Simulation summary

PET-MAD-S 1.6 (machine-learned potential) gives BeCu₂SnSeS₃ (P1, No. 1) (at a pressure of 20 GPa) a lowest q = 0 optical phonon frequency ν_opt (minus sign if imaginary) of 37.86 cm-1.
HSE06+D3 gives SiCl4 (I-42m) (remark: without LO-TO splitting) a highest phonon wavenumber at q = 0 (without LO–TO splitting) of 600 cm-1.
WC gives Y₂SnS (R3̄m, No. 166) (at the lattice parameters of Y₂GeS) a calculated electronic band gap of 0.0 eV.
r²SCAN gives CaAg₄P₂ (Cmmm, No. 65) (+0.8% equibiaxial strain in (001)) a lattice constant a of 4.170 Å, a unit-cell parameter b of 15.21 Å, a c-axis length of 4.087 Å, a volumetric mass density of 6.837 g/cc, a mean nearest-neighbour (NN) spacing of 2.590 Å and a shortest bond length from Ag to its first coordination sphere of 2.637 Å.
optB88-vdW predicts that Ti2CN4 (P-3m1) has a calculated direct gap Eg,dir of 1.378 eV.
PBEsol predicts that ordered LiIn₀.₅Ga₀.₅O₂ (I4̄, No. 82) has an effective mass of electrons of 0.36 m0.
N12 predicts that HfIrCuAl (Imm2) has a D(E) averaged from about 0.4 eV below to about 0.4 eV above EF of 0.581 states/eV per atom.
r²SCAN gives CaAgGaTe₃ (Cm, No. 8) a cell volume per atom of 35 Å^3/atom.
r²SCAN gives WRh₃ (I4/mmm, No. 139) (at a pressure of 5 GPa) a cell volume per atom of 14 Å^3/atom. In the lab, WRh3 (P63/mmc) at ambient pressure shows a volume of 14.00 Å³/atom (diffraction).
LDA predicts that ZrSn2O6 (P-31m) has a lowest q = 0 optical phonon frequency ν_opt (minus sign if imaginary) of 99.80 cm-1.
HSE06 gives NbRuNiCu (Pmmm) a formation energy of -0.2 eV atom⁻¹.
r²SCAN predicts that LaPtSb (P63mc) has a lattice constant a of 4.576 Å, a c-axis length of 8.438 Å, a volumetric mass density of 9.890 g/cc and a mean nearest-neighbour (NN) spacing of 2.853 Å. Measurements on LaPtSb (P63mc) find a = 4.56, c = 8.287 Å (film, 40 nm, X-ray diffraction).
HSE12 predicts that L10 MnPt has a D(E) averaged from about 0.4 eV below to about 0.4 eV above EF of 0.219 states/eV per atom and a largest atomic spin magnetic moment of 4.481 Bohr magnetons. Experiment gives MnPt (P4/mmm) an ordered moment of 4.3 μB (powder, for Mn, 295 K, neutron diffraction).
HSE06+D3(BJ) predicts that ordered In₀.₂₅Al₀.₂₅Ga₀.₅Te₀.₂₅Se₀.₇₅ (Cm, No. 8) (+0.8% equibiaxial strain in (100)) has a calculated direct gap Eg,dir of 1.281 eV, a strain energy of 1.067 meV per atom and a half-trace of the in-plane stress tensor (compression negative) of 0.808 GPa.
HSE06 predicts that BaMgOPo (P6₃mc, No. 186) (+2% equibiaxial strain in (0001)) has a calculated direct gap Eg,dir of 2.600 eV, a strain energy of 5.800 meV per atom and a half-trace of the in-plane stress tensor (compression negative) of 1.602 GPa.
BEEF-vdW gives ordered Sn₀.₄Si₀.₆ (R3̄m, No. 166) a cell volume per atom of 27 Å^3/atom.
BEEF-vdW predicts that Li₂CdIn (F4̄3m, No. 216) has a D(E) averaged from about 0.2 eV below to about 0.2 eV above EF of 0.269 states/eV per atom and an average Fermi velocity of 10.60 10⁵ m/s.
r²SCAN gives In2CuGa3O6 (C2/m) (-3% biaxial strain in the (001) plane) a lattice constant a of 4.996 Å, a unit-cell parameter b of 8.628 Å, a c-axis length of 6.634 Å, a volumetric mass density of 7.176 g/cc, a mean nearest-neighbour (NN) spacing of 1.999 Å and a shortest bond length from O to its first coordination sphere of 1.925 Å.
WC gives Ta₄AlSi (I422, No. 97) a D(E) averaged from about 0.4 eV below to about 0.4 eV above EF of 0.618 states/eV per atom.
r²SCAN predicts that Ti₃WC₄ (R3̄m, No. 166) has an intrinsic resistivity at 300 K of 36 uOhm cm.
WC predicts that ReFe₂In (Fm3̄m, No. 225) (at the lattice parameters of MnFe₂In) has a magnetic moment of 0.5 μ_B/atom.
r²SCAN gives Au2CuSn (R3m) (-1% biaxial strain in the (10-10) plane) a lowest q = 0 optical phonon frequency ν_opt (minus sign if imaginary) of 69.94 cm-1.
PBEsol predicts that luzonite-type In₀.₂₅Ga₀.₇₅P (remark: doubtful) has a κl,avg (300 K) of 57.19 W/m-K and an orientation-averaged phonon thermal conductivity at room temperature for isotopically pure material of 60.13 W/m-K.
r2SCAN+D3(BJ)-ATM+SOC predicts that LaPtIn₃ (I4mm, No. 107) has a calculated electronic band gap of 0.0 eV.